First-principles data

K2Na2PdH4 in I4mm, tetragonal | DD-r2SCANH with spin-orbit coupling | computed Eg: 1.37 eV
Cs2NiSnCl6 in R-3m | r2SCAN+rVV10 | total magnetic moment per atom: 0.00 Bohr magnetons per atom
Li3(CN2)(N3) in R3m, rhombohedral | DFT (r2SCAN) | total magnetic moment per atom: 0.00 Bohr magnetons per atom
(C2H8N)2(Br2)Br2 in C2/m, monoclinic | r2SCAN+D4 | formation energy: -0.30 eV atom⁻¹
bismuth tellurochloride (BiTeCl) in P3m1, trigonal | hybrid DFT (HSE06) | computed minimum direct band gap: 1.92 eV; vs experiment: BiTeCl (polar hexagonal layered, P63mc): band gap 0.7 eV (optical spectroscopy)
CoMnVO4 in Imma, orthorhombic | r2SCAN+U | V/N: 10.9 A^3/atom
MgTlBi in P4/nmm, tetragonal | r2SCAN+rVV10 | V/N: 30.4 A^3/atom
ThCoNi4 in P-6m2, hexagonal | DFT (r2SCAN) | V/N: 13.8 A^3/atom
sodium manganese dioxide (NaMnO2) in Pnma, orthorhombic | r2SCAN+U | B0: 79 GPa
manganese(II) bromide (MnBr2) in P-1, triclinic | r2SCAN+U | V/N: 28.8 A^3/atom
LaScSi in I4/mmm | DFT (PBE) | V/N: 25.4 A^3/atom
AgBeP in F-43m, cubic | r2SCAN+rVV10 | V/N: 14.4 A^3/atom
RbAgSiP2 in Fmmm, orthorhombic | DFT (r2SCAN) | V/N: 27.8 A^3/atom
Cs3Au2N3 in C2/m, start: r²SCAN | GW (G0W0 from r2SCAN) | computed Eg: 3.20 eV
NaNb4O10 in Cmmm, orthorhombic | DFT (r2SCAN) | calculated density: 4.70 g cm⁻³ | cohesive energy per atom: 6.46 eV atom⁻¹ | DOS(EF): 0.17 per eV per atom
(As4S4)2(SCl2) in P1, triclinic | r2SCAN+rVV10 | computed minimum direct band gap: 1.93 eV